WCrB8 (C2/m); PBEsol; lattice parameter along the a axis: 7.440 Å; lattice parameter b: 2.904 Å; unit-cell edge length c: 7.406 Å
tetragonal AlNbO$_{4}$ (I-4m2); r²SCAN; lattice parameter along the a axis: 3.803 Å; unit-cell edge length c: 9.463 Å
CrMnTe2 (P-3m1); PBEsol; lattice parameter along the a axis: 4.086 Å; unit-cell edge length c: 5.799 Å; crystal density: 7.171 g/cc; mean nearest-neighbour distance: 2.761 Å; minimum interatomic distance: 2.752 Å
tetragonal FePt$_{2}$Co (P4/mmm), Ga substituting for Fe, substituted fraction x = 1/8; PBEsol; lattice parameter along the a axis: 3.786 Å; unit-cell edge length c: 3.694 Å; avg. dopant–NN distance (12 neighbors): 2.686 Å; change in average atomic volume: 0.323 %
monoclinic InAl$_{2}$GaSe$_{6}$ (Cm); PBE+D3(BJ); lattice parameter along the a axis: 17.03 Å; lattice parameter b: 3.846 Å; unit-cell edge length c: 7.394 Å; crystal density: 4.987 g/cc; mean nearest-neighbour distance: 2.448 Å; interaxial angle β in the conventional cell: 101.5 deg
HgAl2Te4 (C2); PBEsol; lattice parameter along the a axis: 8.664 Å; lattice parameter b: 11.78 Å; unit-cell edge length c: 6.129 Å; crystal density: 5.740 g/cc; mean nearest-neighbour distance: 2.661 Å; mean Al–neighbor distance (4 nearest neighbors): 2.637 Å; vs measured: HgAl2Te4 (phase not stated): density 5.81 g/cm³ (structure assignment uncertain)
trigonal CdHgSeTe (P3m1); PBEsol; lattice parameter along the a axis: 4.461 Å; unit-cell edge length c: 7.300 Å
HfZrTi2O8 (Cmm2); PBE; lattice parameter along the a axis: 6.732 Å; lattice parameter b: 6.746 Å; unit-cell edge length c: 6.224 Å
trigonal HfZr$_{2}$S$_{5}$Se (P3m1); PBE+D3(BJ); lattice parameter along the a axis: 3.644 Å; unit-cell edge length c: 17.32 Å
orthorhombic NbVN$_{2}$ (Pmm2), Sb substituting for Nb, dopant: Sb, 25%; r²SCAN; lattice parameter along the a axis: 2.806 Å; lattice parameter b: 2.874 Å; unit-cell edge length c: 4.965 Å; avg. dopant–NN distance (6 neighbors): 2.298 Å; change in average atomic volume: 2.720 %
FeCoSi4 (R-3m); PBE; lattice parameter along the a axis: 3.802 Å; unit-cell edge length c: 18.59 Å
BiSbSe2Te (R3m); r2SCAN+D3(BJ); lattice parameter along the a axis: 4.171 Å; unit-cell edge length c: 29.70 Å; crystal density: 6.859 g/cc; mean nearest-neighbour distance: 2.938 Å; mean interlayer d-spacing: 9.901 Å; vs measured: a = 4.16, c = 29.41 Å (powder XRD of crushed crystals)